Simulation summary

BaAlBO3F2 [P63/m] / hybrid DFT (HSE06) / calculated minimum direct energy gap: 8.520 eV [lab value: BaAlBO3F2 (P-62c): optical gap 7.52 eV (UV absorption edge)]
mercury(II) cyanamide [No. 14], (010) biaxial strain, ε = -1.5% / CAM-B3LYP / calculated minimum direct energy gap: 6.397 eV
Ca4Sn2SeO7 [Pm] / hybrid DFT (HSE06) / calculated minimum direct energy gap: 1.376 eV
ordered In0.75Ga0.25P0.5Sb0.5 [No. 5], (100) biaxial strain, ε = +3% / hybrid DFT (HSE06) / calculated minimum direct energy gap: 0.497 eV / E(ε) − E(0): 12.87 meV/atom / ⟨σ∥⟩ (tension positive): 2.342 GPa
H6O2ICl [R3m], -3% biaxial strain in the (0001) plane, other dimensions held / optB88-vdW (remark: doubtful: it relaxed to a cell whose proportions differ from the given one's by over 8%) / calculated minimum direct energy gap: 4.945 eV
Sr3SSe2 [No. 164], P = 0.5 GPa / DFT-PBEsol / calculated minimum direct energy gap: 2.589 eV
Cs4AuCuAs2 [No. 12], +1.5% uniaxial strain parallel to [100] / hybrid DFT (HSE06) / calculated minimum direct energy gap: 1.678 eV
CaZn3SeTe3 [No. 160], +1.6% equibiaxial strain in (0001), other strain components zero / hybrid DFT (HSE06) / calculated minimum direct energy gap: 2.124 eV